Computed values

- GeSn₃V₄ (space group Amm2, #38): MACE-MPA-0 (machine-learned potential) atomic volume 20.3 Å³ per atom
- TiZnZr (space group P4/mmm, #123): SevenNet-l3i5 (machine-learned potential) second-order elastic constant C44 48.39 GPa, Poisson's ratio (Voigt–Reuss–Hill average) 0.355, longitudinal acoustic velocity (polycrystalline average) 4.869 km s⁻¹, shear sound speed (polycrystalline) 2.308 km s⁻¹, elastic Debye temperature θ_D 292.4 K
- full-Heusler Co₂GaMn: LDA magnetization M 1.01 Bohr magnetons per atom [measured: saturation moment per atom = 1.01 μB (cubic Heusler)]
- Au₂HgPbTe₄ (space group I4̄2m, #121): HSE06 atomic volume 34.0 Å³ per atom
- Ga3B2P3Sb2 (space group R3m): r2SCAN average DOS within approximately ±0.2 eV of the Fermi level 0.104 states/eV per atom
- magnesium cyanamide (MgCN₂) (space group P6₃/mmc, #194), -3.6% [11̄00] uniaxial strain, lateral dimensions fixed: PBEsol calculated direct band gap 3.778 eV
- Ca₂PbSb₂ (space group Immm, #71): r2SCAN+SOC formation energy -0.80 eV/atom
- CdMg₃S₄ (space group R3̄m, #166): HSE06 (remark: doubtful: it includes the strain energy of another functional's geometry) formation energy -1.31 eV/atom
- BTaO4 (space group F-43m): PBEsol ε(0) 4.8
- bridgmanite (MgSiO3) (space group Pnma): MACE-MPA-0 (machine-learned potential) formation energy -2.74 eV/atom [measured: formation enthalpy = -1457 kJ/mol, or -3.0206 eV/atom (Mg-perovskite, 298 K)]
- Ag₃PdTa₂ (space group Pm, #6): LDA average DOS within approximately ±0.4 eV of the Fermi level 0.568 states/eV per atom
- BBa₂O₆Ru (space group Fm3̄m, #225): LDA (remark: not the ground state; doubtful: it includes the strain energy of another functional's geometry) formation energy -1.95 eV/atom
- ClHIn (space group I4/mmm, #139), pressurized to 6 GPa: HISS calculated direct band gap 3.286 eV
- CuLaNiSc (space group Amm2, #38), in the unit cell of LaYNiCu: r2SCAN (remark: doubtful) average electron speed at the Fermi level 3.099 10⁵ m/s
- strontium indate (SrIn₂O₄) (space group P2₁, #4): r2SCAN average of the 4 shortest interatomic distances from the In site 2.110 Å
- Pt (space group R-3m): r2SCAN atomic volume 15.4 Å³ per atom [measured: Pt (Fm-3m): volume = 15.09 Å³/atom (diffraction)]
- CaSeSrTe (space group R3m, #160): HSE06 calculated direct band gap 3.292 eV, directionally averaged hole effective mass (harmonic mean) 0.397 m₀
- NbRuCo2 (space group P4/mmm): r2SCAN unit-cell parameter a 3.701 Å, lattice constant c 3.704 Å, density 10.21 g cm⁻³, average nearest-neighbour interatomic distance 2.617 Å, shortest bond length from Ru to its first coordination sphere 2.617 Å, longest Ru–X distance (X = first-shell neighbor) 2.618 Å
- V3S3SeTe2 (space group Cm), on the lattice of Mo3S3SeTe2: TASK magnetization M 0.33 Bohr magnetons per atom
- AgBCu₂ (space group R3m, #160), in the unit cell of Pd₂AgB: r2SCAN average DOS within approximately ±0.2 eV of the Fermi level 0.339 states/eV per atom, average electron speed at the Fermi level 7.092 10⁵ m/s, direction-averaged ω_p 6.544 eV, unscreened plasma energy in the basal plane 6.591 eV, free-carrier plasma energy in the c direction 6.447 eV, directionally averaged resistivity–mean free path product 10.32 10⁻¹⁶ Ω m²
- F₅GaIn₂ (space group I4mm, #107), under uniaxial strain of +1% in the [110] direction: HSE06 calculated electronic band gap 3.36 eV
- Al₃CoCuNi (space group P3m1, #156), -1.6% (112̄0) biaxial strain: SevenNet-0 (machine-learned potential) strain energy E_s 3.999 meV atom⁻¹, average of the two in-plane principal stresses (tension taken as positive) -3.409 GPa
- AlBP₂ (space group R3m, #160), pressurized to 1.5 GPa: N12-SX calculated electronic band gap 1.33 eV
- Ga₃In₂N₄Sb (space group Imm2, #44): HSE06 formation energy -0.09 eV/atom
- CuPt₄ (space group I4/m, #87): PBEsol (remark: without LO-TO splitting) highest phonon wavenumber at q = 0 (without LO–TO splitting) 188 cm⁻¹
- Ni₂ZnZr (space group P4/mmm, #123): r2SCAN density 8.122 g cm⁻³, average nearest-neighbour interatomic distance 2.588 Å, unit-cell parameter a 3.085 Å, lattice constant c 5.887 Å, average of the 14 shortest interatomic distances from the Zn site 2.754 Å
- AlTa (space group P6₃/mmc, #194): HSE06 atomic volume 17.1 Å³ per atom
- C₅NbRuW₃ (space group P3m1, #156): HISS average DOS within approximately ±0.2 eV of the Fermi level 0.181 states/eV per atom
- Ag₂BaMg (space group R3̄m, #166): HSE03 calculated electronic band gap 0.00 eV
- Al2In2AsBi3 (space group Pmm2): N12 formation energy 0.11 eV/atom
- Sc2O3 (space group R-3): SCAN+rVV10 atomic volume 12.3 Å³ per atom [measured: Sc2O3 (Ia-3): volume = 11.80 Å³/atom (diffraction)]
- CsIrTe₂ (space group R3̄m, #166), under uniaxial strain of +1.5% in the [0001] direction: HSE06 calculated electronic band gap 1.60 eV